First-principles data

Ga2Al2P3As (Amm2), +3.6% shear strain between [001] and [010]; PBEsol (remark: without LO-TO splitting); top zone-centre optical mode 430 1/cm
Cd2SSe (P3m1); PBE; mean atomic volume 27.9 Å^3/atom
WCrO4 (P-421m), ε_biax = +3% in the (110) plane, all other strains zero; r²SCAN; magnetization M 0.00 μB per atom
Ba2ZrTiO6 (Pmm2); RPBE; E − E(P4/mmm) 0.00 meV atom⁻¹
CsLuTi2O6 (Amm2), under 1.5 GPa; r²SCAN; mean atomic volume 12.5 Å^3/atom
MnO2 (P42nm), ε_biax = +3% in the (001) plane, all other strains zero; PET-OMat-S (machine-learned potential); E_strained − E_unstrained 19.26 meV atom⁻¹; mean in-plane stress (negative in compression) 9.520 GPa
InNbO2 (R-3m); PBEsol; ⟨vF⟩ 5.194 10⁵ m/s
Bi4SSeTe4 (C2/m); PBE+D3(BJ) (remark: doubtful: the gap is so narrow that the bands may be crossed or inverted); calculated minimum direct energy gap 0.080 eV
α-Ti (P63/mmc), under 12 GPa; PBEsol; density of electronic states g(E) within roughly 0.2 eV on either side of the Fermi level 0.991 states/eV per atom; ⟨vF⟩ 2.893 10⁵ m/s; ħω_p (directional average) 4.264 eV; ħω_p,ab 4.185 eV; Drude ħω_p (c-axis component) 4.418 eV; direction-averaged ρλ 10.54 10⁻¹⁶ Ω m² [observed: Ti (P63/mmc) at ambient pressure: plasma energy = 2.52 eV (Drude fit by eye to infrared optical constants)]
monoclinic BaBiO3 (C2/m); SevenNet-l3i5 (machine-learned potential); mean atomic volume 17.2 Å^3/atom [observed: volume = 16.42 Å³/atom (diffraction)]
Sc10CrBi5 (I422); PBE; length of lattice vector a 11.43 angstrom; unit-cell parameter c 5.895 angstrom
Cs2SnBr6 (Fm-3m), using the Cs2SnI6 cell parameters; r²SCAN (remark: without LO-TO splitting); top zone-centre optical mode 200 1/cm
CdSnO3 (C2/m), uniaxially strained by -1.2% along [010]; PBE; calculated minimum direct energy gap 0.695 eV [observed: unstrained CdSnO3 (Pnma): band gap = 3.0 eV (powder)]
CrPSe4, free-standing 2D crystal, using the CrPS4 cell parameters; PBE; IP 4.97 eV
MoMnB4 (Pmmm); PBEsol; magnetization M 0.00 μB per atom
Cd4TeS3 (P-43m), uniaxially strained by +0.8% along [111]; HSE06; calculated band gap Eg 1.42 eV